With GGA-PBEsol, we obtain for Al2PAs in P4/mmm a formation energy of -0.28 eV per atom.

Calculations on CdSnS in P2₁/m with GGA-PBEsol yield a formation energy of -0.20 eV per atom.

Calculations on Mg₆SnSiNF in F4̄3m (-2.4% uniaxial strain along [111], other dimensions held) with LDA+SOC yield an energy relative to the unstrained cell of 4.002 meV/atom and a uniaxial stress, positive in tension of -3.503 GPa.

With GGA-PBEsol, we obtain for CoPtNiSi₃ in Pmm2 (+1% biaxial strain in the (100) plane) a density of states within about 0.2 eV of the Fermi level of 0.547 states/eV per atom, an energy relative to the unstrained cell of 0.644 meV/atom and a mean in-plane stress, positive in tension of 0.824 GPa.

Calculations on α-TeO₂ (+2% uniaxial strain along [001]) with GGA-PBEsol yield a volume of 14.6 Å³ per atom. In experiments on unstrained TeO2 (P41212), the volume is 14.66 Å³/atom (diffraction).

With GGA-PBEsol, we obtain for Nb₂TaMo in Fm3̄m a lowest optical phonon at the zone centre (negative if imaginary) of 170.6 cm⁻¹.

With MACE-MPA-0 (machine-learned potential), we obtain for ordered Nb₀.₃₇₅Ta₀.₆₂₅ in P4/mmm an elastic constant C44 of 18.54 GPa, a Poisson's ratio (Hill average) of 0.433, a longitudinal speed of sound in a polycrystal of 4.003 km/s, a transverse speed of sound in a polycrystal of 1.374 km/s and an elastic Debye temperature of 176.6 K.

With BLYP, we obtain for MgHg₂Te₃ in P3̄m1 (on the lattice of CdHg2Te3) a density of states within about 0.2 eV of the Fermi level of 0.613 states/eV per atom.

With GGA-PBEsol, we obtain for Cr₂Mo₅ in C2/m a formation energy of 0.07 eV per atom.

With MS-B86bl, we obtain for Co₅Al in P4/mmm a density of states within about 0.2 eV of the Fermi level of 0.697 states/eV per atom, a spin polarisation near the Fermi level of -48.51 % and a largest spin moment on one atom of 1.860 μB.

With r2SCAN+rVV10, we obtain for ScBN2 in P-6m2 a volume of 10.2 Å³ per atom.

Calculations on Sr3Mg4La in P4/mmm with HSE yield a calculated band gap of 0.00 eV.

Calculations on Mg₃PdAu₅Zn₃ in Imm2 (+1.5% uniaxial strain along [100]) with HSE yield a calculated band gap of 0.00 eV.

With r²SCAN, we obtain for Cu₄As₆N₁₂O in I4̄3m (at 3 GPa) a volume of 12.6 Å³ per atom.

Calculations on Ag₃VSe₄ in P4̄2m with GGA-PBEsol yield a density of 6.099 g/cm³ and a mean distance to the nearest neighbour of 2.446 Å.

With PET-OMat-S (machine-learned potential), we obtain for Ta₄Co₃Ir₃Al₆ in C2 a shear modulus (Hill average) of 59.28 GPa, a Young's modulus (Hill average) of 160.7 GPa, an energy relative to the Fmm2 order with 75% unlike pairs of -0.295 meV/atom, a Poisson's ratio (Hill average) of 0.355, a longitudinal speed of sound in a polycrystal of 4.771 km/s and a transverse speed of sound in a polycrystal of 2.263 km/s.

With AM05, we obtain for Na₃AlF₆ in I4/mmm (at 15 GPa) a calculated band gap of 5.89 eV.

Calculations on Ti₃VAl₂N₂ in P3̄m1 (P-3m1 order with 0% unlike pairs) with rSCAN (remark: doubtful: it includes the strain energy of another functional's geometry) yield an energy relative to the P3m1 order of -3.120 meV/atom.

Calculations on CrGaF₆ in R3̄ with RS-DDH yield a calculated band gap of 7.43 eV.

Calculations on Al₃Co in Immm with MACE-MPA-0 (machine-learned potential) yield a volume of 15.1 Å³ per atom.

With GGA-PBEsol, we obtain for huanzalaite (MgWO₄) (+0.75% uniaxial strain along [100]) a volume of 11.0 Å³ per atom. Measurements on unstrained MgWO4 (P2/c) find a volume of 11.00 Å³/atom (diffraction).

Calculations on Cs3Rb2CuBiSb in R3m with r²SCAN yield an electron effective mass of 0.20 electron masses.

Calculations on C₃H₆N₈ in P1̄ (at 2 GPa) with DSH yield a calculated smallest direct gap of 6.834 eV.

With r²SCAN, we obtain for La₅As₄Bi in I4/mmm (-2% uniaxial strain along [110]) a volume of 30.7 Å³ per atom.